{"compound": "Tc3N", "space_group": "P-6m2", "system": "spin-orbit: if heavy", "method": "linear response in r2SCAN", "electron-phonon coupling constant": 0.52}
{"compound": "(OF2)(SF6)", "space_group": "P1", "method": "the Bethe-Salpeter equation for an X-ray absorption spectrum (on r2SCAN's bands)", "Bethe–Salpeter O 1s photoabsorption cross section at the lowest-energy peak [Mb]": 10.75}
{"compound": "monoclinic Hg2PoSe", "space_group": "P2/m, monoclinic", "method": "HSE06 with spin-orbit coupling", "bandgap calculated using HSE06 with SOC [eV]": 0.24, "E_inv (HSE06, negative for inverted bands) [eV]": 0.44, "topologically nontrivial band gap calculated with HSE06 [eV]": 0.00}
{"compound": "tetragonal LaZn2Al2", "space_group": "I4/mmm, tetragonal", "method": "DFT (r2SCAN)", "modulus of rigidity (G) [GPa]": 55, "Young's modulus E [GPa]": 135}
{"compound": "trigonal MgZn2N2", "space_group": "P-3m1, trigonal", "method": "phonons at Γ and the response to a field (r2SCAN)", "static dielectric constant ε_s (AMSET input)": 31.6, "polar phonon effective energy ħω_eff [meV]": 63}
{"compound": "rhombohedral CaY2ReIrH12", "space_group": "R3m, rhombohedral", "method": "r2SCANh", "magnetic moment [μ_B/atom]": 0.00}
{"compound": "Ga2Te5", "space_group": "C2/m", "system": "temperature: 600, bands: hse06, carriers: holes, doping: 19", "method": "perturbation theory (r2SCAN)", "ε_∞ used in AMSET": 12.2}
{"compound": "orthorhombic BaSnIr2O6", "space_group": "Cmcm, orthorhombic", "system": "(0 0 1)-oriented surface", "method": "DFT (r2SCAN)", "remark": "may be polar", "surface energy [J m-2]": 1.16}
{"compound": "monoclinic ZnSn2TeO8", "space_group": "C2/m, monoclinic", "method": "SCAN", "volume [A^3/atom]": 11.7}
{"compound": "orthorhombic ordered Sc0.25Al0.75N", "space_group": "Pmn21, orthorhombic", "method": "DFT (r2SCAN)", "static ε_r": 10.0, "experiment": "Sc0.25Al0.75N (wurtzite, P63mc): static permittivity 12.5 (film, along c, impedance spectroscopy)"}
{"compound": "CsMn2FeO6", "space_group": "C2/m", "system": "temperature: 300", "method": "Boltzmann equation in r2SCAN+U", "mode-averaged phonon linewidth normalized by frequency at 300 K in r2SCAN with a Hubbard U correction [%]": 1.3, "relative contribution of phonon coherences to the lattice thermal conductivity at 300 K (BTE, r2SCAN+U) [%]": 2.17}
{"compound": "monoclinic Bi3S4Cl", "space_group": "C2/m, monoclinic", "method": "DFT (r2SCAN)", "density ρ [g/cm³]": 5.37, "decomposition energy (negative if stable) [meV/atom]": 19, "cohesive energy [eV per atom]": 3.02}
{"compound": "orthorhombic Sc4BiS2", "space_group": "Cmcm, orthorhombic", "method": "the Boltzmann equation for a metal (on r2SCAN's electron-phonon coupling, with PBEsol's spin-orbit correction)", "conduction-electron mean free path at 300 K calculated with r2SCAN plus any correction for spin-orbit interaction [nm]": 4.9, "r2SCAN electron-phonon resistivity at 300 K, SOC-corrected where applicable [μΩ·cm]": 77.89, "ρ(300 K) for 8 nm × 8 nm wire (r2SCAN, SOC-corrected where applicable) [μΩ·cm]": 77.5, "τ_Drude(300 K) [fs]": 14.7, "ρ_max/ρ_min over directions (r2SCAN, SOC-corrected where applicable)": 1.86, "minimum over directions of the phonon-limited resistivity ρ at 300 K (r2SCAN, with SOC correction if any) [μΩ·cm]": 58.97}
{"compound": "beta-BiI", "method": "r2SCAN+rVV10", "magnetic moment [μ_B/atom]": 0.00}
{"compound": "Si3B3O9N", "space_group": "P-6c2", "method": "DFT (r2SCAN)", "magnetic moment [μ_B/atom]": 0.00}
{"compound": "CaMg4SnBi2", "space_group": "Amm2", "method": "phonons at Γ and the response to a field (r2SCAN)", "static dielectric constant ε_s (AMSET input)": 22.2, "polar phonon effective energy ħω_eff [meV]": 19}
{"compound": "monoclinic Bi2Ti3O9", "space_group": "Cc, monoclinic", "method": "r2SCANh", "calculated minimum direct band gap [eV]": 3.50, "calculated E_gap with SO coupling [eV]": 3.36, "density ρ [g/cm³]": 6.66, "decomposition energy (negative if stable) [meV/atom]": 40}
{"compound": "hexagonal Li2CdSi", "space_group": "P63/mmc, hexagonal", "method": "r2SCAN+rVV10, with independent particles", "365 nm k value of the film": 3.09, "n (film, λ = 365 nm)": 3.12}
{"compound": "TlF-I", "method": "hybrid DFT (HSE06)", "calculated minimum direct band gap [eV]": 3.88}
{"compound": "hexagonal Ba2C12HF", "space_group": "P-6m2, hexagonal", "method": "DFT (r2SCAN)", "decomposition energy (negative if stable) [meV/atom]": 6}
{"compound": "cubic perovskite LiBaH3", "method": "r2SCANh", "magnetic moment [μ_B/atom]": 0.00}
{"compound": "Hg2GaCl5", "space_group": "P2/c", "method": "r2SCAN+rVV10", "magnetic moment [μ_B/atom]": 0.00}
{"compound": "monoclinic BaAg6Mg2Ge4O12", "space_group": "C2/m, monoclinic", "method": "DFT (r2SCAN)", "volume [A^3/atom]": 13.3}
{"compound": "tetragonal Sr3La2Al2O7(O2)2", "space_group": "I4/mmm, tetragonal", "method": "DFT (r2SCAN)", "calculated bandgap energy [eV]": 3.22}
{"compound": "Zn4BeO5", "space_group": "I-4", "method": "DFT (r2SCAN)", "modulus of rigidity (G) [GPa]": 57, "Young's modulus E [GPa]": 153}
{"compound": "monoclinic Sr7LaBi6Br2", "space_group": "Cm, monoclinic", "method": "r2SCAN+rVV10", "K_0 [GPa]": 33}
{"compound": "cubic BeO", "space_group": "F-43m, cubic", "method": "an optimally tuned hybrid", "calculated bandgap energy [eV]": 10.49, "experiment": "BeO (P63mc): band gap 10.6 eV"}
{"compound": "RuPtAl2", "space_group": "P21", "system": "(010) surface", "method": "DFT (r2SCAN)", "surface energy [J m-2]": 1.98}
{"compound": "magnesite (MgCO3)", "space_group": "R-3c", "method": "rev-vdW-DF2", "formation enthalpy [eV per atom]": -2.17, "experiment": "formation enthalpy -1095.8 kJ/mol, or -2.2714 eV/atom (298 K)"}
{"compound": "orthorhombic MgB2C", "space_group": "Amm2, orthorhombic", "system": "(1 0 0)-oriented surface", "method": "DFT (r2SCAN)", "surface energy [J m-2]": 1.51}
{"compound": "rhombohedral BaHfF6", "space_group": "R-3, rhombohedral", "method": "DD-r2SCANH with spin-orbit coupling", "calculated bandgap energy [eV]": 12.81}
{"compound": "parsonsite (Pb2UO2(PO4)2)", "method": "strained cells' stresses (r2SCAN)", "longitudinal elastic modulus (AMSET input) [GPa]": 76}